At the DFT-LDA level, ScB2N3 in No. 12 (at the lattice parameters of AlB2N3) (remark: doubtful: the cells may differ in a second way, such as a distortion that only some of them made, so their differences needn't come from the stated change) shows a mh* (harmonic average over directions) of 2.014 m_0.
At the DFT-LDA level, rhombohedral Sb in No. 166 ((0001)-plane biaxial strain: +2.4%, cell clamped out of plane) shows a total energy per atom referenced to zero strain of 13.08 meV per atom and an average of the two in-plane principal stresses (tension taken as positive) of 2.949 GPa.
According to PBE+U, Li4Mn3O6 in P1 has a ΔHf of -2.09 eV per atom.
At the DFT (PBE) level, LiAu2Sb2 in No. 139 (at a pressure of 0.5 GPa) shows a lattice parameter a of 4.594 Å, a mass per unit volume of 8.416 g/cm3, a mean distance to the closest neighbouring atom of 2.944 Å, a shortest Au nearest-neighbour distance of 2.794 Å, a distance from gold to the furthest atom in its first coordination sphere of 2.794 Å and a relative change in volume ΔV/V0 of -1.178 %.
At the PET-OMat-S (machine-learned potential) level, CaGa2P2 in No. 166 shows an average volume per atom of 21.5 Å3/atom.
At the LAK level, ordered Sn0.2Si0.8C in No. 160 (sheared by +4.5% between the [1-100] and [0001] axes) shows an effective mass of electrons of 0.41 m_0.
According to DFT-LDA, Zr2N2S in No. 194 (uniaxial [1-100] strain of +3%) has a mh* (harmonic average over directions) of 0.462 m_0, a total energy per atom referenced to zero strain of 7.619 meV per atom and a σ (uniaxial, tension positive) of 5.854 GPa.
In experiments on BaCu2Se2 (Pnma), the optical gap is 1.8 eV (roughly, at room temperature, by optical transmission and diffuse reflectance, on a polycrystal). According to HSE03, BaCu2Se2 in I4/mmm has a calculated minimum direct band gap of 1.089 eV.